Computed values

ordered Ga1.5Al0.5O3 (R3), -0.75% uniaxial strain along [0001] / HSE06@PBE / calculated band gap 5.09 eV [experiment: Ga1.5Al0.5O3 (alloy, monoclinic beta, C2/m): band gap = 5.15 eV (film, XPS energy loss onset)]
ordered Ga0.4Al0.6As (R3m), -4.5% biaxial strain in the (10-10) plane, other dimensions held / PET-OMat-S (machine-learned potential) / energy relative to the unstrained cell 52.38 meV/atom / mean in-plane stress, positive in tension -8.614 GPa
Al8 As4 N1 Sb3 (P3m1) / PET-OMat-S (machine-learned potential) / volume 24.1 Å³ per atom
Mo2 O12 S1 Te1 (I4mm) / PBEsol (remark: doubtful) / hole mass (harmonic mean over directions) 1.997 m_e
LiBeAs (P63/mmc) / r2SCAN+D3(BJ) / volume 15.2 Å³ per atom [experiment: LiBeAs (P4/nmm): volume = 14.57 Å³/atom (diffraction)]
ordered AlSb0.25P0.25As0.5 (Pm), -3% biaxial strain in the (001) plane, other dimensions held / PBEsol / energy relative to the unstrained cell 24.45 meV/atom / mean in-plane stress, positive in tension -5.776 GPa
diniobium nitride (Nb2N) (P-3m1) / LDA / density of states within about 0.2 eV of the Fermi level 0.373 states/eV per atom / mean Fermi velocity 6.343 10⁵ m/s
TiReS2Se2 (P-6m2), -2.25% biaxial strain in the (0001) plane, other dimensions held / PBE+D3(BJ) / mean distance to the nearest neighbour 2.462 Å / shortest distance from Re to its first shell of neighbours 2.520 Å / longest distance from Re to its first shell of neighbours 2.520 Å